Computed values

hybrid DFT (HSE06) run on InN in P63/mmc finished: calculated bandgap energy = 0.39 eV; vs observed: InN (phase not stated): band gap = 0.7 eV (298 K, low doping, approximate)
optB88-vdW run on Ge₂Pb₂STe₃ in R3m finished: calculated bandgap energy = 0.72 eV
DFT-PBEsol run on AtCa₂O₆Rb in R3̄, fixed RbSr₂O₆At cell finished: calculated bandgap energy = 1.04 eV
hybrid DFT (HSE06) run on Pt₅Zn in Cmmm finished: calculated bandgap energy = 0.00 eV
hybrid DFT (HSE06) run on GeTe2 in Fdd2 finished: calculated bandgap energy = 1.34 eV; vs observed: GeTe2 (phase not stated): optical gap = 0.7 eV (film, crystallised by annealing at 200 C, 100 nm thick, Tauc plot)
r2SCAN+rVV10 run on PtIrAl2 in I-4m2 finished: calculated bandgap energy = 0.00 eV
DD-r2SCANH run on AsInO₄ in I4̄, fixed InPO₄ cell finished: calculated bandgap energy = 6.85 eV
M06-HF run on rock-salt MgSe, (110) biaxial strain, ε = +1.5% finished: calculated bandgap energy = 7.24 eV; vs observed: unstrained MgSe (zinc blende, F-43m): band gap = 4.05 eV (300 K)
hybrid DFT (HSE06) run on Al3PSb2 in I-4m2, -1.5% biaxial strain in the (001) plane finished: calculated bandgap energy = 1.45 eV
BLYP run on Hf8Pd in I4/mmm, at 3 GPa finished: calculated bandgap energy = 0.00 eV
hybrid DFT (HSE06) run on Rh₃Sn in P6₃/mmc, fixed Ni₃Sn cell finished: calculated bandgap energy = 0.00 eV
DFT (r2SCAN) run on Li₂RbSb in Amm2 finished: calculated bandgap energy = 1.00 eV
hybrid DFT (HSE06) run on C₂NbTaW in P2/m finished: calculated bandgap energy = 0.00 eV
r2SCANh run on As₂CdMgRb₂ in P4̄m2 finished: calculated bandgap energy = 1.34 eV
LC-ωPBE run on SZn in P3m1, shear strain of +5.4% between the [0001] and [11̄00] directions finished: calculated bandgap energy = 8.29 eV; vs observed: unstrained SZn (cubic, F-43m): band gap = 3.68 eV (298 K)
DFT (LDA) run on AlBO₄Zn in I4̄, at 12 GPa finished: calculated bandgap energy = 4.46 eV
hybrid DFT (HSE06) run on CuNiO₂ in Pmmm (remark: doubtful: it relaxed to a cell whose proportions differ from the given one's by over 8%) finished: calculated bandgap energy = 0.26 eV; vs observed: CuNiO2 (phase not stated): band gap = 2.4 eV (sol-gel film, grain size 115 nm)
DFT (LDA) run on Al₂Ga₂PSb₃ in Fmm2 finished: calculated bandgap energy = 0.47 eV
DFT (r2SCAN) run on S₂Se₃Zn₅ in Imm2, under uniaxial strain of +2.4% in the [010] direction, other dimensions fixed finished: calculated bandgap energy = 1.93 eV; vs observed: ZnS0.4Se0.6 (alloy, F-43m): band gap = 2.83 eV (film, optical transmittance)
BEEF-vdW run on CdAl4P4Se in R3m finished: calculated bandgap energy = 1.68 eV
DFT-PBEsol run on CuNi₂W in I4̄m2, fixed WPtNi₂ cell finished: calculated bandgap energy = 0.00 eV
hybrid DFT (HSE06) run on CdMgS₂Te₂Zn₂ in P2 finished: calculated bandgap energy = 1.88 eV
evGW@r2SCAN run on CaO₅TeZn in C2/c finished: calculated bandgap energy = 5.25 eV
hybrid DFT (HSE06) run on GaInO₄Zn in R3m finished: calculated bandgap energy = 2.96 eV; vs observed: GaInO4Zn (phase not stated): band gap = 3.4 eV
hybrid DFT (HSE06) run on ClO₂PbY in I4mm, fixed LaPbO₂Cl cell finished: calculated bandgap energy = 4.01 eV
hybrid DFT (HSE06) run on rock-salt BaTe, (001) biaxial strain, ε_∥ = +1.5%, ε_⊥ = 0 finished: calculated bandgap energy = 2.39 eV
hybrid DFT (HSE06) run on InAlSb2 in P3m1 finished: calculated bandgap energy = 1.06 eV
SOGGA run on BaRh3Ge2 in P6/mmm finished: calculated bandgap energy = 0.00 eV
vdW-DF2 run on Sc3AlN4 in C2/m, -0.75% biaxial strain in the (001) plane finished: calculated bandgap energy = 0.54 eV
SCAN run on CuAu-I-type MnPd, -0.75% uniaxial deformation along [110] finished: calculated bandgap energy = 0.00 eV
GLLB-SC run on CsF₆HgY in P312, +2% uniaxial deformation along [0001] finished: calculated bandgap energy = 6.61 eV
hybrid DFT (HSE06) run on Co₂Ti₃W in P4/mmm finished: calculated bandgap energy = 0.00 eV